Simulation summary

When PrScGe (I4/mmm) is measured, the saturation moment per atom is 0.7833 μB (polycrystal, 2 K, magnetization).
Q: What does DFT (r2SCAN) give for tetragonal PrScGe (space group I4/mmm) (remark: 4f moments left out)?
A: The maximum local moment m_max is 0.26 μ_B, the μ_0M is 0.15 T, the spin polarization ratio at the Fermi energy (absolute value) is 52 % and the FM stabilisation energy against the most favourable competing order is 14 meV per magnetic atom.

In the lab, TbTiSi (P4/nmm) shows an ordered moment of 8.5 μB (for Tb, 2 K, neutron powder diffraction).
Task: estimate the DFT (r2SCAN) result for tetragonal TbTiSi (space group P4/nmm) (remark: 4f moments left out).
Answer: maximum local moment m_max 0.69 μ_B, μ_0M 0.04 T, spin polarization ratio at the Fermi energy (absolute value) 19 % and FM stabilisation energy against the most favourable competing order -5 meV per magnetic atom